Calculated properties

Formula  Symmetry  Case  Method  Remark  Result  measured
NaSrCu  P-3m1  -  r²SCAN  -  volume 35.4 Å³ per atom  -
corundum-type In2O3  R-3c  -  PBE0  without LO-TO splitting  highest zone-center phonon 623 cm⁻¹  highest zone-centre phonon 590.3 cm⁻¹ (powder, room-temperature Raman scattering)
Hf<sub>6</sub>CN<sub>2</sub>  P-31m  -  r²SCAN  -  bulk modulus 169 GPa  -
scandium indium sulfide (ScIn<sub>3</sub>S<sub>6</sub>)  I4<sub>1</sub>/amd  -  r²SCAN+rVV10  -  shear modulus 23 GPa; Young's modulus 61 GPa  -
Sr2Au3Bi  Pmmn  (110) surface  r²SCAN  -  surface energy 0.58 J/m²  -
(110)-oriented K2NiF4-type Sr<sub>2</sub>CoO<sub>4</sub> surface  -  -  r²SCAN  -  surface energy 0.87 J/m²  -
La<sub>2</sub>Sn<sub>2</sub>O<sub>7</sub> pyrochlore  -  -  Boltzmann equation in r²SCAN  -  share of the lattice thermal conductivity that is tunnelling between modes at 300 K by the Boltzmann equation in r2SCAN 6.00 %; ratio of the best direction's lattice thermal conductivity to the worst's at 300 K by the Boltzmann equation in r2SCAN 1.00; lattice thermal conductivity in its worst direction at 300 K by the Boltzmann equation in r2SCAN 7.15 W/(m K); mean width of the phonons, as a share of their frequency, in r2SCAN at 300 K 2.1 %; mean lattice thermal conductivity in r2SCAN at 300 K 7.15 W/(m K)  -
barium nickelate  #185  nonmagnetic calculation  r²SCAN  -  density 6.12 g/cm³; cohesive energy 5.00 eV/atom  -
scandium zirconium nitride (ScZr<sub>4</sub>N<sub>4</sub>)  C2/m  (31-2) facet  r²SCAN  -  work function 2.73 eV  -
Si<sub>2</sub>Te  Cmcm  -  HSE06 with spin-orbit coupling  -  band gap by HSE06 with spin-orbit coupling 0.06 eV; inversion energy by HSE06 (negative if inverted) 0.49 eV  -
zinc manganese indium sulfide (ZnMnIn<sub>4</sub>S<sub>8</sub>)  Cm  -  r²SCAN+rVV10  -  density 4.29 g/cm³; energy above competing phases 38 meV/atom; cohesive energy 3.71 eV/atom  -
neodymium antimonide (Nd<sub>5</sub>Sb<sub>3</sub>)  P6<sub>3</sub>/mcm  -  r²SCAN+rVV10  -  density 7.44 g/cm³; energy above competing phases -20 meV/atom; states at Fermi level 0.84 per eV per atom  -